Simulation summary

compound	symmetry	case	theory	remark	work function φ [eV]	measured
Z phase (NbCrN)	-	(100) surface plane, film thickness 7.5 Å	vdW-DF-cx	doubtful: the cells may be in different spin or electronic states, so their differences needn't come from the stated change	3.7	-
(001)-oriented face-centered tetragonal indium surface	-	film thickness 13.6 Å	PBEsol	-	4.1	In (I4/mmm): work function = 4.12 eV
Ni2Ge	Pnma	(010) surface, 5.7 Å film	LDA	-	5.1	-
MoCrSiGe	P21	(001) surface, 14.5 Å film	PBEsol	-	4.1	-
(001)-oriented tetragonal MnAu2 surface	I4/mmm, no. 139	film thickness 8.6 Å	PBE	-	4.8	-
TaSiC2	P3m1	(11-20) surface, 8.0 Å film	PBE	-	4.1	-
(0001)-oriented trigonal Pt2Al3 surface	P-3m1, no. 164	film thickness 10.5 Å	PBE	-	4.1	-
Co2Pd	-	(110) film, thickness ≈ 7 Å, indexed as {100} in the underlying cubic cell	PBE	-	4.3	-